SiO2 [I41/amd], at 9 GPa; non-SCC DFTB (tight binding); enthalpy relative to the P3121 structure: 147.9 meV/atom
NiCuIn3 [P3m1]; GGA-PBEsol; density of states within about 0.2 eV of the Fermi level: 0.264 states/eV per atom
WP2 [C2/m], +1.5% shear strain between [010] and [001]; MACE-MPA-0 (machine-learned potential); energy relative to the unstrained cell: 1.076 meV/atom; shear stress: 1.540 GPa
YGa2 [P6/mmm], -3% uniaxial strain along [0001]; r²SCAN (remark: without LO-TO splitting); highest zone-center phonon frequency: 276 cm⁻¹
CoPt2Si6 [Immm]; LDA; formation energy: -0.6 eV per atom
ordered TiNCl₀.₇₅Br₀.₂₅, freestanding sheet; HSE06 (remark: doubtful); electron affinity: 5.5 eV
wurtzite ZnS [P6₃mc]; GGA-PBE; volume: 20 Å³ per atom [experiment: volume = 19.81 Å³/atom (diffraction)]
VNbTi₂Si₄ [Pmmm], +1.5% biaxial strain in the (001) plane; r²SCAN; density of states within about 0.2 eV of the Fermi level: 0.534 states/eV per atom
Mo₂NbSn₂S₁₀ [P-3m1]; r²SCAN; density of states within about 0.4 eV of the Fermi level: 0.386 states/eV per atom
monoclinic InSe [C2/m]; PBE+D3(BJ); mean electron effective mass: 0.20 electron masses [experiment: InSe (phase not stated): electron mass = 0.143 m_e]
Pt2Pd2GeSi [Cm], +2.4% uniaxial strain along [010], other dimensions held; r²SCAN; calculated band gap: 0.0 eV
spinel Y2CdS4 [Fd-3m], +3% biaxial strain in the (001) plane; r²SCAN; static dielectric constant: 14
Li₂Si₂O₅ [Ccc2]; GGA-PBE (remark: doubtful); hole mass (harmonic mean over directions): 3.550 m_e
Ti2PdSi3 [C222]; GGA-PBE; formation energy: -0.5 eV per atom
TaZrC₂ [Pmm2]; PET-MAD-S 1.6 (machine-learned potential); volume: 12 Å³ per atom
cubic SnK₂Cl₆ [Fm-3m]; r²SCAN; formation energy: -1.7 eV per atom [experiment: formation enthalpy = -1518 kJ/mol, or -1.748 eV/atom (single crystal, 298 K)]
NbOBr₃ [C2/m], on the lattice of PaOBr3; r2SCAN+D3(BJ) (remark: doubtful); mean electron effective mass: 4.14 electron masses
paraelectric NbLiO₃, at 4.5 GPa; GGA-PBEsol; mean electron effective mass: 0.60 electron masses
Mo₄BCP₂ [P-3m1]; GGA-PBE (remark: without LO-TO splitting); highest zone-center phonon frequency: 626 cm⁻¹
Sr₃Si₂As₄ [C2/c]; PBEsol+D3 (remark: doubtful: it includes the strain energy of another functional's geometry); formation energy: -0.9 eV per atom
La₂BeP₂Te [P-6m2]; PET-OMat-S (machine-learned potential); volume: 32 Å³ per atom
Nb₂CN [R-3m], -1% biaxial strain in the (10-10) plane; SevenNet-0 (machine-learned potential); energy relative to the unstrained cell: 2.774 meV/atom; mean in-plane stress, positive in tension: -3.970 GPa
ordered CsSnCl₁.₅Br₁.₅ [P-4m2]; LDA; lowest optical phonon at the zone centre (negative if imaginary): -70.90 cm⁻¹
InS, freestanding sheet, +1.5% uniaxial strain along a shortest lattice vector; HSE06@PBE; ionization potential: 6.9 eV